{"compound": "AuAsO4", "space_group": "I-4", "method": "MACE-MPA-0 (machine-learned potential)", "mean atomic volume [Å3/atom]": 14.7}
{"compound": "tetragonal TaPd2Cu", "space_group": "I4/mmm, tetragonal", "method": "DFT-PBEsol", "mean atomic volume [Å3/atom]": 14.3}
{"compound": "orthorhombic Al3PAs2", "space_group": "Imm2, orthorhombic", "method": "WC", "mean atomic volume [Å3/atom]": 22.4}
{"compound": "monoclinic Hf3Ni2Ge4", "space_group": "C2/m, monoclinic", "method": "PET-OMat-S (machine-learned potential)", "mean atomic volume [Å3/atom]": 16.4}
{"compound": "Au4In4TeSe7", "space_group": "Pm", "method": "DFT-HSE06", "mean atomic volume [Å3/atom]": 30.5}
{"compound": "monoclinic HfZrTaTe6", "space_group": "Cm, monoclinic", "method": "r²SCAN+rVV10", "mean atomic volume [Å3/atom]": 29.4}
{"compound": "monoclinic Hg8S6TeSe", "space_group": "Pm, monoclinic", "method": "DFT-r2SCAN", "mean atomic volume [Å3/atom]": 27.7}
{"compound": "monoclinic Zr2Ir2Al3Ga", "space_group": "Cm, monoclinic", "method": "DFT-r2SCAN", "mean atomic volume [Å3/atom]": 16.9}
{"compound": "cubic YNp3Sb4", "space_group": "Pm-3m, cubic", "method": "DFT-HSE06", "mean atomic volume [Å3/atom]": 31.6}
{"compound": "monoclinic Sr3AlGaAs4", "space_group": "C2, monoclinic", "method": "PET-OMAD-S+D3(BJ) (machine-learned potential)", "mean atomic volume [Å3/atom]": 25.2}
{"compound": "CaMgO4", "space_group": "P21/c", "method": "DFT-PBEsol", "mean atomic volume [Å3/atom]": 11.0}
{"compound": "GeSe", "space_group": "P63/mmc", "method": "DFT-r2SCAN", "mean atomic volume [Å3/atom]": 22.5, "observed": "GeSe (Pnma): volume 22.91 Å³/atom (diffraction)"}